According to LDA, an isolated sheet of GST124 (GeSb2Te4) (remark: doubtful) has an electron affinity of 5.07 eV.
At the r²SCAN+D3(BJ) level, an isolated sheet of monoclinic Ga4S3Se (Cm) (2 monolayers) (remark: doubtful) shows an electron affinity of 3.74 eV.
As measured, BN (cubic, F-43m) has an electron affinity of -0.3 eV. At the PBEsol level, the w-boron nitride (11-20) surface (t_film = 5.1 Å) shows an electron affinity of 2.78 eV.
At the LDA level, an isolated sheet of trigonal HfSSe (P3m1) (2 monolayers) (remark: doubtful) shows an electron affinity of 5.30 eV.
At the r²SCAN level, an isolated sheet of Janus PtSSe (P3m1) (1 layer thick) (remark: doubtful) shows an electron affinity of 4.90 eV.
At the revPBE+D3(BJ) level, an isolated sheet of trigonal In2SSe (P-3m1) (3 monolayers) (remark: doubtful) shows an electron affinity of 4.47 eV.
According to PBEsol, the (11-20) surface of In3GaN4 (R3m) (6.9 Å film) has an electron affinity of 4.65 eV.
According to r²SCAN, a (110)-oriented slab of aluminum arsenide (AlAs) (ca. 8 Å thick, outermost arsenic exchanged for phosphorus) has an electron affinity of 4.28 eV.
According to HSE06, the (110) surface of CuInTe2 (I-42d) (4.4 Å film) has an electron affinity of 3.61 eV.
As measured, CaTe (Fm-3m) has an electron affinity of 3.53 eV (temperature dependence of conductivity and thermionic emission). According to PBEsol, the rock-salt calcium telluride (001) surface (Fm-3m) (t_film = 15.7 Å) has an electron affinity of 3.09 eV.
According to HSE06@PBE, a (010) slab of monoclinic potassium silver oxide (KAgO2) (P21/c) (t_film = 7.4 Å) has an electron affinity of 3.73 eV.
At the PBE level, the rhombohedral AsGaInSb (11-20) surface (R3m) (t_film = 6.5 Å) shows an electron affinity of 4.52 eV.